Calculated properties

r2SCAN+D3 gives Ba2ZnSi2O7 (C2/c) a total (electronic + ionic) dielectric constant of 8.8. Experimentally, it has a static permittivity of 7.5 (ceramic, at microwave frequency).
optB86b-vdW gives tetragonal TlSe (I4/mcm) an a of 8.031 Å and a c-axis length of 7.064 Å. When it is measured, a = 8.04, c = 7.01 Å (TlSe type).
r2SCAN-L gives 2H-WSe2 an a of 3.327 Å and a c-axis length of 13.711 Å. In the lab, it shows a = 3.287, c = 12.983 Å (2H hexagonal, powder, 300 K, synchrotron XRD).
r2SCAN gives orthorhombic SiSe2 a ΔE_f of -0.52 eV/atom. Experiment gives it a formation enthalpy of -180 kJ/mol (298 K, thermochemical tables).
r2SCAN predicts that AuSe (C2/m) has an atomic volume of 24.9 Å3/atom. Experimentally, AuSe (C2/m) has a volume of 23.02 Å³/atom (diffraction).
optB88-vdW gives chalcopyrite CdSnAs2 (I-42d) a B_0 of 49 GPa.
RPBE predicts that zircon-type LuPO4 (I4_1/amd) has a C33 of 342 GPa, a C44 of 70.0 GPa and a C66 of 22.6 GPa. When LuPO4 (I41/amd) is measured, the C33 is 382 GPa (Brillouin scattering), the C44 is 84.6 GPa (Brillouin scattering) and the C66 is 21.7 GPa (Brillouin scattering).
AM05 predicts that ZnCr2O4 (Fd-3m) has a C33 of 261 GPa, a C44 of 65.7 GPa and a C66 of 65.7 GPa.
r2SCAN+D4 predicts that Eu2W3O12 (C2/c) has an atomic volume of 13.8 Å3/atom. In experiments on Eu2W3O12 (C2/c), the volume is 13.89 Å³/atom (diffraction).
QSGW predicts that NaInO2 (R-3m) (on the r2SCAN structure) has a theoretical energy gap of 5.62 eV. As measured, NaInO2 (R-3m) has a band gap of 3.9 eV (rhombohedral delafossite, powder, diffuse reflectance spectroscopy).
HSE06+D3 gives Nb2C (Pnma) an a of 10.781 Å, a b lattice parameter of 3.036 Å and a c-axis length of 4.896 Å.
LDA gives zincblende CdTe an a of 6.410 Å. Experiment gives CdTe (F-43m) a = 6.483 Å (300 K).
PBE0 predicts that demicheleite-(I) (BiSI) (Pnma) (on the r2SCAN+rVV10 structure) (remark: it relaxed far from the starting structure) has a theoretical energy gap of 3.11 eV. When it is measured, the band gap is 1.56 eV (experimental value quoted from Springer Materials).
PBEsol gives YCo3B2 (P6/mmm) a net magnetization of 0.00 μ_B/atom.
revTPSS predicts that theta-Fe4Al13 (C2/m) has a spin magnetic moment of Fe of 0.00 μB.
r2SCAN predicts that wurtzite AlN (remark: the highest of several in any direction) has a long-wavelength LO phonon frequency ω_LO of 924 1/cm. When AlN (P63mc) is measured, the zone-centre LO phonon is 893 cm⁻¹ (single crystal, 298 K, A1, Raman spectroscopy).